{"compound": "lanthanum scandium titanium oxide La₂ScTiO₆", "space_group": "P4/mmm", "system": "on the lattice of La2ScAlO6", "method": "r2SCAN", "density of states within about 0.2 eV of the Fermi level [states/eV per atom]": 0.371}
{"compound": "Sn₂GeSiO₈", "space_group": "Pm", "method": "rigid-ion Morse (force field)", "volume [Å³/atom]": 10.4}
{"compound": "cadmium zinc oxide CdZn₂O₃", "space_group": "Imm2", "system": "+0.75% biaxial strain in the (001) plane", "method": "PBEsol", "lowest optical phonon at the zone centre (negative if imaginary) [cm⁻¹]": 77.76}
{"compound": "cadmium tin sulfide CdSnS₃", "space_group": "R3m", "system": "+3% uniaxial strain along [1-100], other dimensions held", "method": "PBE+D3(BJ)", "computed band gap [eV]": 0.00}
{"compound": "Hf₂ZrGeO₈", "space_group": "P-4m2", "method": "PBE", "electron effective mass [m_e]": 0.36}
{"compound": "titanium carbide TiC", "space_group": "F-43m", "system": "on the lattice of SnC", "method": "PBEsol", "shear modulus (Hill average) [GPa]": 41.23, "Young's modulus (Hill average) [GPa]": 102.4, "elastic constant C11 [GPa]": 112.5, "elastic constant C12 [GPa]": 42.68, "elastic constant C44 [GPa]": 46.09, "lab value": "unstrained TiC (Fm-3m): shear modulus = 186 GPa (single crystal, 298 K, carbon-deficient, C/Ti 0.91); unstrained TiC (fcc, Fm-3m): Young's modulus = 470 GPa"}
{"compound": "ordered AlP₀.₅As₀.₅", "space_group": "P3m1", "system": "+3% biaxial strain in the (0001) plane", "method": "PBEsol", "remark": "without LO-TO splitting", "highest zone-center phonon [cm-1]": 402}
{"compound": "Ti3Pb2S2", "space_group": "R-3m", "method": "LDA", "formation energy [eV/atom]": -0.75}
{"compound": "InGaS2", "space_group": "P63mc", "system": "on the lattice of InGaSe2", "method": "HSE06@PBE", "computed smallest direct gap [eV]": 1.168}
{"compound": "Hg3S2Se", "space_group": "P3m1", "method": "SevenNet-l3i5 (machine-learned potential)", "remark": "without LO-TO splitting", "highest zone-center phonon [cm-1]": 258}
{"compound": "Cs3NbO8", "space_group": "I-42m", "method": "PBE", "density [g/cm³]": 4.266, "mean distance to the nearest neighbour [Å]": 1.932, "lattice constant a [Å]": 7.516, "lattice constant c [Å]": 8.538, "mean distance from the Cs site to its first shell of neighbours [Å]": 3.279, "lab value": "a = 7.395 Å (powder X-ray diffraction)"}
{"compound": "Ru-Al-Cu compound RuAl₅Cu", "space_group": "P-6m2", "method": "PBE", "density [g/cm³]": 4.681, "mean distance to the nearest neighbour [Å]": 2.631, "lattice constant a [Å]": 2.879, "lattice constant c [Å]": 29.59, "mean distance from the Al site to its 12 nearest neighbours [Å]": 2.808}
{"compound": "BP", "space_group": "P-6m2", "method": "GFN1-xTB (tight binding)", "computed smallest direct gap [eV]": 0.733, "lab value": "BP (F-43m): smallest direct gap = 4.25 eV (film, photo- and electroreflectance)"}
{"compound": "In₃As₂Sb", "space_group": "Cm", "method": "PBEsol", "volume [Å³/atom]": 30.3}
{"compound": "WReS₂Se₂", "space_group": "P-6m2", "method": "rev-vdW-DF2", "density of states within about 0.2 eV of the Fermi level [states/eV per atom]": 0.476}
{"compound": "ZrTi₃Si₃Ge", "space_group": "Pm", "system": "-0.8% biaxial strain in the (001) plane", "method": "PBE", "volume [Å³/atom]": 16.0}
{"compound": "Sr₄Sb₂O", "space_group": "I4/mmm", "system": "on the lattice of Sr4As2O", "method": "revPBE", "computed band gap [eV]": 0.85}
{"compound": "Ge₂SbAlTe₅", "space_group": "P3m1", "system": "-2% biaxial strain in the (0001) plane", "method": "rev-vdW-DF2", "energy relative to the unstrained cell [meV/atom]": 6.326, "mean in-plane stress, positive in tension [GPa]": -1.831}
{"compound": "chromium titanium zirconium nitride CrTi₅ZrN₇", "space_group": "I4mm", "method": "MACE-MPA-0 (machine-learned potential)", "elastic constant C44 [GPa]": 92.82, "Poisson's ratio (Hill average)": 0.271, "longitudinal speed of sound in a polycrystal [km/s]": 8.289, "transverse speed of sound in a polycrystal [km/s]": 4.648, "elastic Debye temperature [K]": 715.5}
{"compound": "ε-Fe", "method": "PBEsol", "density of states within about 0.2 eV of the Fermi level [states/eV per atom]": 1.203, "mean Fermi velocity [10⁵ m/s]": 3.755}
{"compound": "GaAlAsSb", "space_group": "P3m1", "method": "PET-OMAD-S (machine-learned potential)", "bulk modulus [GPa]": 55}
{"compound": "hcp Ni", "space_group": "P63/mmc", "system": "+1.6% uniaxial strain along [1-100], other dimensions held", "method": "LDA", "remark": "doubtful", "mean Fermi velocity [10⁵ m/s]": 1.952}
{"compound": "scandium yttrium aluminum nitride Sc₃YAl₂N₆", "space_group": "Cm", "method": "PBEsol", "formation energy [eV/atom]": -1.62}
{"compound": "MgZrO3", "space_group": "R3c", "method": "HSE06", "computed band gap [eV]": 6.43}
{"compound": "ordered Sn₀.₅Ge₂.₅N₄", "space_group": "R-3m", "system": "-1.6% biaxial strain in the (11-20) plane", "method": "PBEsol", "remark": "doubtful", "hole mass (harmonic mean over directions) [m_e]": 1.088}
{"compound": "Y2BiO2", "space_group": "I4/mmm", "system": "+1.5% biaxial strain in the (001) plane", "method": "PBE", "remark": "doubtful", "density of states within about 0.2 eV of the Fermi level [states/eV per atom]": 0.127}
{"compound": "fluorite-type CrO2", "space_group": "Fm-3m", "method": "WC", "computed band gap [eV]": 0.69}
{"compound": "PdPtGeSi", "space_group": "Pm", "system": "at 7.5 GPa", "method": "PBE", "longest distance from Pt to its first shell of neighbours [Å]": 3.048, "change in volume [%]": -4.548}
{"compound": "HgZnSTe", "space_group": "R3m", "system": "+1.5% uniaxial strain along [11-20], other dimensions held", "method": "PBE", "mean distance to the nearest neighbour [Å]": 2.574, "shortest distance from Te to its first shell of neighbours [Å]": 2.673, "longest distance from Te to its first shell of neighbours [Å]": 2.815}
{"compound": "Ba3Hf3Al2", "space_group": "P-4m2", "system": "at 1.5 GPa", "method": "PBEsol", "density of states within about 0.2 eV of the Fermi level [states/eV per atom]": 1.223}
{"compound": "gallium aluminum selenide GaAlSe₃", "space_group": "R-3c", "method": "MACE-MPA-0 (machine-learned potential)", "elastic constant C44 [GPa]": 13.53}
{"compound": "ordered Mg₀.₅Zn₀.₅O", "space_group": "R-3m", "system": "+1.5% biaxial strain in the (0001) plane", "method": "PET-OMat-S (machine-learned potential)", "volume [Å³/atom]": 10.1}